* CrKS<sub>2</sub> in R-3m: optB88-vdW max. atomic spin moment m<sub>s</sub> 2.936 μ_B [expt.: ordered moment 3.04 μB (powder, for Cr, neutron diffraction)]
* CrCl<sub>3</sub> in C2/m: HSE max. atomic spin moment m<sub>s</sub> 3.005 μ_B [expt.: CrCl3 (vacancy-ordered CdCl2 type): ordered moment 3 μB (for Cr)]
* Zn<sub>4</sub>MnSe<sub>5</sub> in R3m: GGA-PBE max. atomic spin moment m<sub>s</sub> 4.204 μ_B
* ilmenite NiTiO3 in R-3: optB88-vdW+U (remark: not the ground state) max. atomic spin moment m<sub>s</sub> 1.754 μ_B [expt.: ordered moment 2.25 μB (for Ni)]
* WNiO<sub>4</sub> in P2/c: r²SCAN (remark: not the ground state) max. atomic spin moment m<sub>s</sub> 1.645 μ_B [expt.: ordered moment 2.25 μB (for Ni, by neutron diffraction, on a single crystal)]
* Zn<sub>15</sub>PS<sub>14</sub> in Cm: r²SCAN (remark: doubtful) max. atomic spin moment m<sub>s</sub> 0.020 μ_B
* Cr2S3 in R-3, neutral B interstitial, 30-atom cell: SCAN max. atomic spin moment m<sub>s</sub> 2.928 μ_B
* CrPS4 in C2/m, sheet, 2 layers: DFT-LDA max. atomic spin moment m<sub>s</sub> 3.114 μ_B
* Mn2CrO4 in C2/c: r²SCAN max. atomic spin moment m<sub>s</sub> 4.369 μ_B
* CdNa<sub>17</sub>Sb<sub>6</sub> in P-62m: r²SCAN (remark: doubtful) max. atomic spin moment m<sub>s</sub> 0.011 μ_B
* GdCl3 in P63/m: GGA-PBEsol max. atomic spin moment m<sub>s</sub> 6.941 μ_B
* AlCo<sub>3</sub>Fe<sub>2</sub>(110) in P4/mmm, d<sub>slab</sub> = 6.1 Å: GGA-PBE max. atomic spin moment m<sub>s</sub> 2.830 μ_B
* InTeI, antimony substituting for tellurium (SbTe) in a sheet, with 12.5% antimony: GGA-PBE max. atomic spin moment m<sub>s</sub> 0.191 μ_B
* LuGdO<sub>3</sub> in P3m1: GGA-PBEsol max. atomic spin moment m<sub>s</sub> 6.772 μ_B
* double perovskite WCuSr<sub>2</sub>O<sub>6</sub>: GGA-PBEsol max. atomic spin moment m<sub>s</sub> 0.500 μ_B [expt.: ordered moment 0.57 μB (for Cu, 3 K, high-flux neutron powder diffraction)]
* Cs<sub>3</sub>BrI<sub>2</sub> in Cmmm, neutral iodine monovacancy (VI), supercell of 24 atoms: GGA-PBEsol max. atomic spin moment m<sub>s</sub> 0.005 μ_B
* ZnMg<sub>3</sub>O<sub>4</sub> in Pm-3m, neutral zinc monovacancy (VZn), supercell of 32 atoms: RPBE max. atomic spin moment m<sub>s</sub> 0.145 μ_B
* NiGa2S4 in P-3m1: PBE+D3(BJ) (remark: not the ground state) max. atomic spin moment m<sub>s</sub> 1.276 μ_B
* Bi<sub>2</sub>MnSe<sub>2</sub>Te<sub>2</sub> in R-3m: DFT-LDA max. atomic spin moment m<sub>s</sub> 4.358 μ_B
* CrS2 in I-42d, (110) surface, 5.4 Å film: GGA-PBE max. atomic spin moment m<sub>s</sub> 2.431 μ_B
* Sr2HfRuO6 in I4/m: HSE max. atomic spin moment m<sub>s</sub> 1.170 μ_B
* Sn<sub>3</sub>SSe<sub>5</sub>, bismuth substituting for selenium (BiSe) (site 3 of 5) in a sheet, 1 out of 15: r²SCAN max. atomic spin moment m<sub>s</sub> 0.212 μ_B
* monoclinic NiNaO<sub>2</sub>(100), d<sub>slab</sub> = 5.0 Å: GGA-PBEsol max. atomic spin moment m<sub>s</sub> 0.618 μ_B
* α-Sr2VO4 in I4/mmm: HSE max. atomic spin moment m<sub>s</sub> 0.818 μ_B